Ga2AlAs3 (Imm2, #44), -1.6% biaxial strain parallel to (001); GFN1-xTB (tight binding); wavenumber of the lowest-lying optical phonon at the Brillouin zone centre (negative if imaginary) 57.49 1/cm
In2NAs (R3m, #160); DFT (LDA); formation energy per atom 0.0 eV/atom
RuWO5 (Pmma, #51); DFT-PBE; formation energy per atom -1.6 eV/atom
Ge (Ia-3), at 4 GPa; DFT-r2SCAN; DOS near EF (about ±0.2 eV) 0.115 states/eV per atom
TaNbS3Se (P3m1); PBE+D3(BJ); a 3.332 Å; cell length c 12.11 Å; density ρ 6.404 g/cc; avg. NN distance rNN 2.487 Å; shortest bond length from Ta to its first coordination sphere 2.456 Å; maximum first-shell bond length around tantalum 2.596 Å
AuTlAsCl (P3m1, #156); rev-vdW-DF2; DOS near EF (about ±0.2 eV) 0.559 states/eV per atom
Pt2Pd2GeSi3 (Pm, #6), -3.6% [100] uniaxial strain; DFT-r2SCAN; DOS near EF (about ±0.2 eV) 0.260 states/eV per atom; strain-induced change in total energy 12.89 meV/atom; uniaxial tensile stress (negative in compression) -7.845 GPa
Lu2AgTl (Fm-3m, #225), 1.5 GPa; DFT-r2SCAN; DOS near EF (about ±0.2 eV) 0.511 states/eV per atom; mean Fermi speed 4.026 10⁵ m/s
tetragonal LaOCl; HSEsol; calculated minimum direct band gap 5.671 eV
InGa5P6 (Cm, #8); DFT-PBEsol; hole effective mass mh* harmonically averaged over directions 0.249 m_e
kalsilite (KAlSiO4) (P6_3, #173); PET-OMAD-S (machine-learned potential); V/N 14 Å^3/atom; vs experiment: volume 14.35 Å³/atom (diffraction)
HfZr3C2N2 (Cm, #8), -0.75% biaxial strain parallel to (100); DFT-PBE; calculated VBM–CBM gap 0.0 eV
LuTaO4 (P-4m2, #115); DFT-PBEsol; hole effective mass mh* harmonically averaged over directions 1.311 m_e
ZrTa3C4 (Pmm2, #25); DFT-PBE; DOS near EF (about ±0.2 eV) 0.792 states/eV per atom
InAs (P63mc), on the lattice of InSb; DFT-PBE; avg. NN distance rNN 2.856 Å; As-site bond length averaged over the 4 nearest neighbours 2.862 Å
fcc Ca (Fm-3m), -1% uniaxial strain along [001]; DFT-r2SCAN; DOS near EF (about ±0.2 eV) 1.195 states/eV per atom; strain-induced change in total energy 0.091 meV/atom; uniaxial tensile stress (negative in compression) -0.075 GPa
Al3B3N5P (Amm2, #38); DFT-PBE; DOS near EF (about ±0.4 eV) 0.117 states/eV per atom
Al5P2As3 (Imm2, #44); PET-MAD-S 1.6+D3(BJ) (machine-learned potential); Debye temperature (elastic) 433.9 K
AlZrN2 (P-3m1, #164); PET-OMat-S (machine-learned potential); formation energy per atom -1.2 eV/atom
Li8HfO6 (R-3, #148), 9 GPa; HSE06@PBE; calculated VBM–CBM gap 7.5 eV
KRbFBr (Pmmm, #47); HSE06@PBE; calculated minimum direct band gap 5.817 eV
MoNi (P4/mmm, #123); DFT (LDA); V/N 12 Å^3/atom
Cu6InAuS4 (R-3, #148), -0.5% biaxial strain parallel to (10-10); DFT-PBEsol (remark: doubtful: the cells may differ in a second way, such as a distortion that only some of them made, so their differences needn't come from the stated change); V/N 16 Å^3/atom
Sn6SSe3Te2 (Pm, #6); PET-OMAD-S (machine-learned potential); wavenumber of the lowest-lying optical phonon at the Brillouin zone centre (negative if imaginary) 16.45 1/cm
Li2LaAl (Fm-3m); RPBE+D3; formation energy per atom -0.3 eV/atom
MnSiN2 (Pna21), +1% biaxial strain in the (010) plane; PET-OMat-S (machine-learned potential); V/N 11 Å^3/atom; vs experiment: unstrained MnSiN2 (Pna21): volume 10.89 Å³/atom (diffraction)
Nb2ZrSiO8 (Pmm2, #25), cell parameters taken from Nb2ZrTiO8; DFT-PBEsol; avg. NN distance rNN 1.978 Å; Si-site bond length averaged over the 4 nearest neighbours 1.945 Å
β-CuCl, +1% [1-100] uniaxial strain; PW91; V/N 20 Å^3/atom; vs experiment: unstrained CuCl (P63mc): volume 21.25 Å³/atom (diffraction)
CdCl2, isolated sheet, isotropic in-plane strain of -1%; PW91; ionisation energy 8.1 eV
AlSb (F-43m, #216), -1.5% [001] uniaxial strain; DFT-PBEsol; density ρ 4.257 g/cc; avg. NN distance rNN 2.661 Å; shortest bond length from Sb to its first coordination sphere 2.661 Å; maximum first-shell bond length around antimony 2.661 Å; mean transverse strain ε_trans 0.514 %; vs experiment: unstrained AlSb (F-43m): density 4.28 g/cm³
Zr4SSeTe6 (Pm, #6); WC (remark: doubtful); DOS near EF (about ±0.4 eV) 0.492 states/eV per atom
SnSiO4 (P2), +2% biaxial strain in the (001) plane, other dimensions held; HSE03; calculated minimum direct band gap 4.289 eV